compound	space group	system	method	volume [Å³/atom]	observed
4H-SiC	P63mc	at 7.5 GPa	r²SCAN	10	SiC (27-layer polytype, R3m) at ambient pressure: volume 10.34 Å³/atom (diffraction)
SnNbTe₄	#156	-	rVV10	31	-
MoVGe₂Si₂	#22	-	GGA-PBE	14	-
SnSi5C4Ge2	P3m1	-	GFN1-xTB (tight binding)	15	-
PdF2-type magnesium fluoride	-	at 20 GPa	r²SCAN	9	MgF2 (P42/mnm) at ambient pressure: volume 10.87 Å³/atom (diffraction)
Ni₄FeNd	#187	at 12 GPa	GGA-PBEsol	13	-
Al₂ScInN₄	#156	-	PET-MAD-S 1.6 (machine-learned potential)	13	-
ZrHf₃CN₃	#25	-	GGA-PBE	12	-
Sb₄STe₅	#6	-	PBE+D3(BJ)	30	-
AlGaMgO4	R3m	at 6 GPa	GGA-PBEsol	10	-
ilmenite LN	-	-	WC	11	volume 11.26 Å³/atom (diffraction)
stannite copper cadmium tin selenide	-	-	GGA-PBE	26	volume 24.26 Å³/atom (diffraction)